Computed values

crystal & space group & system & theory & remark & computed VBM–CBM gap [eV] & lab value \\
\hline
NaLuS2 & R-3m & - & DFT-HSE06 & - & 3.32 & - \\
Al$_6$Cu$_3$Co & P3m1 & (11-20) slab, 4.1 Å film & DFT-HSE06 & - & 0.00 & - \\
Ru$_2$CaGeAs & I4mm & (100) slab, 6.3 Å film & DFT-r2SCAN & - & 0.00 & - \\
KSn2S4 & Cm & - & DFT-HSE06 & - & 2.63 & - \\
CuP$_4$ & - & slab cut parallel to the (010) plane, about 7 Å thick & DFT (LDA) & - & 0.00 & - \\
PbTe & P6$_3$/mmc & (11-20) slab, 11.2 Å film & HISS & - & 0.36 & bulk PbTe (Fm-3m): band gap 0.3 eV (approximate) \\
Al$_2$SrBa$_2$As$_4$ & C2/m & (010) slab, 8.3 Å film & DFT-HSE06 & - & 0.50 & - \\
Ta6Mo2W3Co & Immm & - & DFT-r2SCAN & - & 0.00 & - \\
CrSCl & P3m1 & - & DFT (LDA) & - & 0.61 & - \\
hexagonal LaBr$_3$ & P6$_3$/m & - & DFT-r2SCAN & - & 3.73 & band gap 5.3 eV \\
hexagonal La$_2$O$_3$ & - & (10-11) slab, 11.8 Å film & TASK & doubtful: the result may have an error that comes from the set-up or the analysis & 1.66 & bulk La2O3 (P-3m1): band gap 5.5 eV \\
Zn$_2$SrCs$_2$S$_4$ & C2/m & (010) slab, 4.1 Å film & DFT-PBEsol & - & 1.88 & - \\
SnGeO$_3$ & R-3 & - & r²SCANh & - & 3.59 & - \\
CsRb2Mg12As9 & Cmmm & - & DD-RSH-CAM & - & 2.01 & - \\
Fe$_2$PtRe & C2/m & - & MS-PBEl & not the ground state & 0.00 & - \\
Ga$_3$PAs$_2$ & C2/m & - & DFT-HSE06 & - & 0.00 & - \\
Cu$_2$Pd$_6$Ge & C2/m & (001) slab, 15.4 Å film & r²SCAN+SOC & - & 0.00 & - \\
Ir2InGa & P4/mmm & (110) surface, 12.6 Å film & HSE12s+SOC & - & 0.00 & - \\
CdVI$_4$ & C2/m & 2D form, 2 layers & PBEsol+DMFT & - & 2.13 & - \\
Zn$_4$CuAu$_2$ & R-3m & (0001) slab, 20.4 Å film & r²SCAN+SOC & - & 0.00 & - \\
AsSBr & P21/m & - & HSE06+D3 & - & 1.92 & AsSBr (phase not stated): band gap 2.5 eV (temperature dependence of conductivity) \\
Al$_8$Cu$_2$PtNiEu$_4$ & Cm & - & DFT-HSE06 & - & 0.00 & - \\
SiP & R-3m & sheet, 3 layers & HISS & - & 1.92 & bulk SiP (Cmc21): band gap 1.71 eV \\
Mo$_3$CsS$_3$ & P6$_3$/m & - & DFT (LDA) & - & 0.00 & - \\
Co$_4$HfGe$_6$ & I-42m & - & r²SCAN+rVV10 & - & 0.00 & - \\
CuPt$_2$SrSi$_2$ & P-3m1 & (10-10) slab, 7.2 Å film & DFT-HSE06 & - & 0.00 & - \\
LaInO & P4/nmm & (100) surface, 8.1 Å film & DFT-HSE06 & - & 0.00 & - \\
GaAl$_3$Se$_2$S$_2$Te$_2$ & P1 & - & MS-PBEl & - & 2.19 & - \\
MgAsP & Pna21 & - & DFT-HSE06 & - & 1.98 & - \\
InScFr$_2$Cl$_6$ & Fm-3m & - & HSEsol & - & 3.89 & - \\
Ir6Al2B & - & (111) film, about 9 Å thick (on the ordered crystal's own axes), with Ga for the outermost Al & DFT-HSE06 & - & 0.00 & - \\
Sn$_5$Pt$_2$ & R-3m & (10-11) slab, 11.7 Å film & DFT-HSE06 & - & 0.00 & - \\